DFT results

- platinum telluride (PtTe) [R-3m]: DFT-PBE density of states within about 0.2 eV of the Fermi level 0.459 states/eV per atom, mean Fermi velocity 8.232 10⁵ m/s
- Cs2CdS2O6 [R-3m], at 1.5 gigapascals: DFT (LDA) volume 16 Å³ per atom
- niobium molybdenum nitride (NbMoN2) [P-3m1]: revTPSS (remark: doubtful: it includes the strain energy of another functional's geometry) energy of formation -0.8 eV per atom
- W2MoGeSi5 [Cm], uniaxial [010] strain of -2%: DFT-PBE lattice constant a 12.18 Å, lattice constant b 4.500 Å, lattice constant c 4.597 Å, density 9.082 g/cm³, mean distance to the nearest neighbour 2.601 Å, shortest distance from Mo to its first shell of neighbours 2.595 Å
- MgNi11O16 [C222]: DFT (r2SCAN) net moment 0.5 μB per atom
- Ga2TeSe [P3m1], under uniaxial strain of +1.6% in the [11-20] direction, other dimensions fixed: PBE+D4 (remark: doubtful: the gap is so narrow that the bands may be crossed or inverted) calculated band gap 0.1 eV [experiment: GaTe0.5Se0.5 (alloy, monoclinic, C2/m): band gap 1.8 eV (nanostructure, photoluminescence)]
- Be5Sc [P6/mmm], -1.5% biaxial strain in the (0001) plane, other dimensions held: DFT (r2SCAN) mean distance to the nearest neighbour 2.246 Å, shortest distance from Be to its first shell of neighbours 2.179 Å, longest distance from Be to its first shell of neighbours 2.234 Å
- scheelite-type hafnium germanate: HSE06@PBE calculated band gap 6.0 eV
- strontium barium lead sulfide (SrBaPb2S6) [I-42m]: DFT (LDA) volume 27 Å³ per atom
- Ge4STe3 [Pm]: DFT-PBEsol lattice constant a 7.067 Å, lattice constant b 4.070 Å, lattice constant c 7.287 Å, density 5.914 g/cm³, mean distance to the nearest neighbour 2.696 Å, β of the conventional cell 109.1 °
- zinc(II) selenide: DFT-PBEsol bulk modulus 66 GPa [experiment: bulk modulus 62 GPa (zincblende, ultrasonic)]
- MgCd4O5 [Cm]: DFT-PBEsol volume 15 Å³ per atom
- SnSiO4 [P2_1], uniaxial [100] strain of +2.4%: rigid-ion Morse (force field) (remark: doubtful: it relaxed to a cell whose proportions differ from the given one's by over 8%) energy relative to the unstrained cell 0.973 meV/atom, uniaxial stress, positive in tension 0.821 GPa
- titanium hafnium niobium selenide (TiHf2NbSe8) [Cmm2]: optB88-vdW energy of formation -1.1 eV per atom
- zirconium [Fm-3m]: CHGNet 0.3.0 (machine-learned potential) bulk modulus 96 GPa [experiment: Zr (P63/mmc): bulk modulus 94.5 GPa (adiabatic, ultrasonics)]
- MnS2 [Pnnm]: SCAN calculated band gap 0.0 eV [experiment: MnS2 (Pa-3): band gap 2.0 eV (approximate value quoted from Zhou et al.)]
- Sn2GeSi3N8 [Pm], -0.5% biaxial strain in the (001) plane: HSE06@PBE calculated smallest direct gap 3.424 eV
- magnesium zirconium titanium oxide (Mg2ZrTiO6) [P4/mmm]: AM05 calculated band gap 0.6 eV
- κ-Fe3AlC [Pm-3m]: DFT-PBEsol energy of formation -0.2 eV per atom
- Cs2CoSiO4 [Cmc2_1], ferromagnetic configuration: hybrid DFT (HSE06) largest spin moment on one atom 2.646 μB
- Mg5S3Se2 [R3m]: DFT (LDA) volume 24 Å³ per atom
- lanthanum manganese ruthenium silicide (LaMnRuSi2) [I-4m2], uniaxial [100] strain of +3%: DFT-PBEsol volume 17 Å³ per atom
- intermetallic Bi2Pd [I4/mmm]: PBE+D3(BJ) density of states within about 0.2 eV of the Fermi level 0.395 states/eV per atom, mean Fermi velocity 9.041 10⁵ m/s, shear modulus (Hill average) 22.53 GPa, Young's modulus (Hill average) 61.11 GPa, elastic constant C11 109.0 GPa, elastic constant C12 64.60 GPa
- Mg2HgIn2Bi [Pm]: DFT-PBE (remark: doubtful: it includes the strain energy of another functional's geometry) energy of formation -0.1 eV per atom